We ran r2SCAN on Nb₂CuS₅O [P1] (uniaxial strain ∥ [010]: +3%) and found that its lowest optical-branch frequency at the BZ center (negative for an imaginary mode) is 84.61 cm^-1.

We ran PBEsol on TlCsBr₂ [R3̄m] and found that its ΔE_f is -1.39 eV atom⁻¹.

When Ga₃ScO₆ [P6̄m2] is calculated with HSE06, the atomic volume is 10.9 Å³ per atom.

When Al₄V₄Nb₃Ta [Pmm2] (biaxially strained by -0.5% in the (001) plane) is calculated with PBEsol, the lowest optical-branch frequency at the BZ center (negative for an imaginary mode) is 84.08 cm^-1.

We ran WC on hcp aluminium [P6₃/mmc] and found that its product of resistivity and electron mean free path in the ab plane is 4.963 10⁻¹⁶ Ω m², its ρλ product along [001] is 4.421 10⁻¹⁶ Ω m² and its energy relative to the face-centred cubic (fcc) structure is 39.16 meV/atom.

We ran PBEsol on RbKZnSn [P21/m] (+2.4% biaxial strain in the (001) plane) and found that its lowest optical-branch frequency at the BZ center (negative for an imaginary mode) is 41.85 cm^-1.

When SnKSb [R3m] is calculated with LDA, the atomic volume is 34.1 Å³ per atom. Measurements on SnKSb (P63mc) find a volume of 35.89 Å³/atom (diffraction).

We ran optPBE-vdW on InNiPdSc [F4̄3m] and found that its C44 is 58.57 GPa, its Poisson's ratio ν_H in the Hill approximation is 0.347, its polycrystalline longitudinal sound velocity is 4.596 km/s, its transverse elastic wave velocity in the polycrystal is 2.224 km/s and its Debye temperature Θ_D from the average sound velocity is 290.0 K.

We ran r2SCAN on CuRh₃Ca₂ [R3̄m] and found that its ΔE_f is -0.40 eV atom⁻¹.

We ran rVV10 on Al₂Ba₂Se₅ [P3̄m1] and found that its polycrystalline shear modulus in the Voigt-Reuss-Hill approximation is 8.79 GPa, its Young's modulus E in the Hill approximation is 24.59 GPa, its C11 is 40.59 GPa, its C12 is 37.12 GPa and its C13 is 35.86 GPa.

We ran r2SCAN on Nb2WAlC2 [P63mc] and found that its basal-plane resistivity due to electron-phonon scattering at room temperature is 52.70 micro-ohm cm, its phonon resistivity ρ_ph parallel to c at room temperature is 142.0 micro-ohm cm, its λ is 0.713 and its electron mean free path at room temperature is 2.648 nm.

When double perovskite barium magnesium tungstate is calculated with PBEsol, the lowest optical-branch frequency at the BZ center (negative for an imaginary mode) is 116.6 cm^-1, the relative permittivity ε_r (electronic contribution, averaged over directions) is 4.619, the polarization-averaged long-wavelength refractive index is 2.149 and the optical birefringence (extraordinary minus ordinary) is 0.000.

We ran BEEF-vdW on GaNi₃Ba₂ [Pmm2] and found that its ΔE_f is -0.15 eV atom⁻¹.

We ran HSE06+D3(BJ) on ε-indium(II) selenide (remark: doubtful: it includes the strain energy of another functional's geometry) and found that its ΔE_f is -0.59 eV atom⁻¹. Experiment gives InSe (phase not stated) a formation enthalpy of -118 kJ/mol (powder, 298.15 K, uncertainty 13 kJ/mol, auxiliary data not documented, oxygen combustion calorimetry).

When β-Ni₄Mo (biaxially strained by +1.5% in the (001) plane) is calculated with LDA, the density of electronic states g(E) within roughly 0.2 eV on either side of the Fermi level is 0.962 states/eV per atom, the ΔE vs. the undeformed cell is 4.036 meV/atom and the average in-plane normal stress (+ tensile, − compressive) is 4.032 GPa.

We ran HSE06 on GaTi₂Ge₃ [Amm2] (biaxially strained by +2.4% in the (001) plane) (remark: doubtful: the k-mesh, or the interpolation on it, may be too coarse) and found that its density of electronic states g(E) within roughly 0.2 eV on either side of the Fermi level is 0.255 states/eV per atom.

We ran HSE06 on MoNbGe₄ [C2/m] and found that its ΔE_f is -0.24 eV atom⁻¹.

When Ga₅N₂PAs₂ [Cm] is calculated with PET-OMat-S (machine-learned potential), the lowest optical-branch frequency at the BZ center (negative for an imaginary mode) is 65.85 cm^-1.

When Hg₃CdTe₄ [R3m] (pressure: 2 GPa) is calculated with r2SCAN, the volume change is -4.349 %.

When CsCl-type MnNi (ε = +1.6% along [110], all other strain components zero) is calculated with PBEsol (remark: without LO-TO splitting), the highest Γ-point phonon frequency is 258 cm^-1.

When SnZn₂Te₂Se₂ [P2] (pressure: 2 GPa) is calculated with N12, the lowest optical-branch frequency at the BZ center (negative for an imaginary mode) is 49.74 cm^-1.

We ran PBEsol on VMgO₂ [C2/m] (uniaxial strain ∥ [100]: +2%) and found that its ω_max(Γ) of the simulation cell is 554.6 cm^-1, its highest spin moment of any atom is 2.217 μB, its ΔE vs. the undeformed cell is 2.628 meV/atom and its uniaxial stress (tension positive) is 4.754 GPa.

When CaSrCl₄ [P4/nmm] (2:2 superlattice) is calculated with PBEsol, the ΔE_f is -2.50 eV atom⁻¹.

When Li₂KSb [R3m] is calculated with PBEsol+SOC, the theoretical electronic band gap is 0.19 eV.

We ran DD-r2SCANH on AlScN₂ [Pmc2₁] (uniaxial strain ∥ [010]: +0.75%) and found that its theoretical direct band gap is 3.703 eV.

When Ta5Pt [Cmmm] is calculated with WC, the atomic volume is 17.2 Å³ per atom.

We ran PBEsol on Ca₄N₂ClI [R3̄m] and found that its static k value is 14.3.

We ran PBEsol on hexagonal lithium iodate (biaxially strained by +1.6% in the (0001) plane) and found that its lowest optical-branch frequency at the BZ center (negative for an imaginary mode) is 100.4 cm^-1, its directionally averaged lattice thermal conductivity κ_L at room temperature is 1.960 W/mK, its phonon thermal conductivity κ_ph in the plane normal to c at room temperature is 1.879 W/mK, its c-axis phonon thermal conductivity κ_ph at room temperature is 2.120 W/mK and its isotopically pure lattice thermal conductivity κ_pure at room temperature, averaged over x, y and z is 1.963 W/mK. When unstrained LiIO3 (P63) is measured, the thermal conductivity is 1.27 W/(m K) (in the basal plane, 298 K). When unstrained LiIO3 (α, P63) is measured, the thermal conductivity is 0.65 W/(m K) (single crystal, along c).

We ran PBEsol on LaNiCuSi [P63mc] and found that its atomic volume is 17.6 Å³ per atom.

We ran HSE06 on Mn₂MgSe₂Te [Imm2] (remark: not the ground state) and found that its highest spin moment of any atom is 4.606 μB.

We ran r2SCAN on Sn₂PbSrO₆ [R3] (uniaxial strain ∥ [0001]: +0.8%) and found that its lowest optical-branch frequency at the BZ center (negative for an imaginary mode) is 92.38 cm^-1, its relative permittivity ε_r (electronic contribution, averaged over directions) is 4.248, its polarization-averaged long-wavelength refractive index is 2.061 and its optical birefringence (extraordinary minus ordinary) is -0.030.

We ran r2SCAN on Pd4Sn [P2/m] and found that its density of electronic states g(E) within roughly 0.4 eV on either side of the Fermi level is 0.481 states/eV per atom.